BaHgO<sub>2</sub> (R-3m) / DFT (r2SCAN) / lattice parameter a 4.122 Å / lattice constant c 19.50 Å / density ρ 6.420 g cm⁻³ / mean nearest-neighbour (NN) spacing 2.161 Å / distance from oxygen to the closest atom in its first coordination shell 1.983 Å / maximum first-shell bond length around oxygen 1.983 Å; vs experiment: a = 4.099, c = 19.355 Å (powder, diffraction)
HfPtSi (F-43m), -1.5% (111) biaxial strain / DFT (PBEsol) / lattice parameter a 6.016 Å / density ρ 12.26 g cm⁻³ / mean nearest-neighbour (NN) spacing 2.592 Å / distance from silicon to the closest atom in its first coordination shell 2.587 Å / maximum first-shell bond length around silicon 2.656 Å / perpendicular strain ε<sub>⊥</sub> along the (111) normal 1.303 %
rock-salt SrO (Fm-3m), at 3 GPa / DFT (PBEsol) / lattice parameter a 5.083 Å / density ρ 5.240 g cm⁻³ / mean nearest-neighbour (NN) spacing 2.542 Å / distance from oxygen to the closest atom in its first coordination shell 2.542 Å / maximum first-shell bond length around oxygen 2.542 Å / volume strain ε<sub>V</sub> -2.942 %; vs experiment: SrO (cubic, Fm-3m) at ambient pressure: a = 5.156 Å; SrO (rock-salt, Fm-3m) at ambient pressure: density = 5.1 g/cm³
defect chalcopyrite HgIn<sub>2</sub>Te<sub>4</sub> / DFT (PBEsol) / lattice parameter a 6.236 Å / lattice constant c 12.40 Å / density ρ 6.476 g cm⁻³ / mean nearest-neighbour (NN) spacing 2.812 Å; vs experiment: a = 6.18, c = 12.3 Å, density = 6.3 g/cm³ (defect chalcopyrite (uncertain))
NaYS2 (R-3m), at 0.5 GPa / DFT (PBEsol) / lattice parameter a 3.924 Å / lattice constant c 19.65 Å / density ρ 3.346 g cm⁻³ / mean nearest-neighbour (NN) spacing 2.757 Å / distance from yttrium to the closest atom in its first coordination shell 2.717 Å / maximum first-shell bond length around yttrium 2.717 Å; vs experiment: NaYS2 (R-3m) at ambient pressure: a = 3.96 Å (X-ray diffraction)
Pt (Fm-3m) / DFT (PBEsol) / lattice parameter a 3.918 Å / density ρ 21.55 g cm⁻³ / mean nearest-neighbour (NN) spacing 2.770 Å / distance from platinum to the closest atom in its first coordination shell 2.770 Å / maximum first-shell bond length around platinum 2.770 Å; vs experiment: a = 3.923 Å (fcc, 298 K, X-ray diffraction), density = 21.5 g/cm³ (fc cubic, 293 K)
silicon carbide (SiC) (P-6m2), -1.5% (0001) biaxial strain / rev-vdW-DF2 / lattice parameter a 3.055 Å / lattice constant c 6.637 Å / density ρ 2.481 g cm⁻³ / mean nearest-neighbour (NN) spacing 1.764 Å / distance from silicon to the closest atom in its first coordination shell 1.764 Å / maximum first-shell bond length around silicon 1.764 Å; vs experiment: unstrained SiC (4-layer polytype, P63mc): density = 3.2 g/cm³ (ceramic, sintered, mixed 4H/6H, powder with 1.69 wt% O)
Pb<sub>3</sub>STe<sub>2</sub> (P-3m1) / DFT (PBEsol) / lattice parameter a 4.427 Å / lattice constant c 10.83 Å / density ρ 8.212 g cm⁻³ / mean nearest-neighbour (NN) spacing 3.095 Å
zinc-blende mercury selenide (F-43m) / DFT (PBEsol) / lattice parameter a 6.146 Å / density ρ 8.000 g cm⁻³ / mean nearest-neighbour (NN) spacing 2.661 Å / average distance d<sub>avg</sub> from Se to the 4 nearest atoms 2.661 Å; vs experiment: a = 6.086 Å, density = 8.239 g/cm³ (sphalerite, 298 K, X-ray density)
CrB-type calcium monosilicide / DFT (PBEsol) / lattice parameter a 4.474 Å / b-axis length 10.65 Å / lattice constant c 3.863 Å / density ρ 2.459 g cm⁻³ / mean nearest-neighbour (NN) spacing 2.740 Å / distance from calcium to the closest atom in its first coordination shell 3.049 Å; vs experiment: a = 4.59, b = 10.795, c = 3.91 Å (diffraction, on the paper's own axes), density = 2.39 g/cm³
AlAsGa<sub>2</sub>P<sub>2</sub> (I-4m2) / DFT (PBEsol) / lattice parameter a 3.911 Å / lattice constant c 16.52 Å / density ρ 3.986 g cm⁻³ / mean nearest-neighbour (NN) spacing 2.382 Å
AsGaInSb (P4mm) / DFT (r2SCAN) / lattice parameter a 3.861 Å / lattice constant c 6.978 Å / density ρ 6.086 g cm⁻³ / mean nearest-neighbour (NN) spacing 2.660 Å